RbSb (P21/c): calculated and measured properties

Volume
- calculated, GGA-PBEsol: 41.19 Å³/atom
- calculated, r²SCAN+rVV10: 41.38 Å³/atom
- calculated, SevenNet-0 (machine-learned potential): 44.36 Å³/atom
- calculated, r²SCAN: 42.8 Å³/atom
- experiment: 41.24 Å³/atom (293 K, diffraction)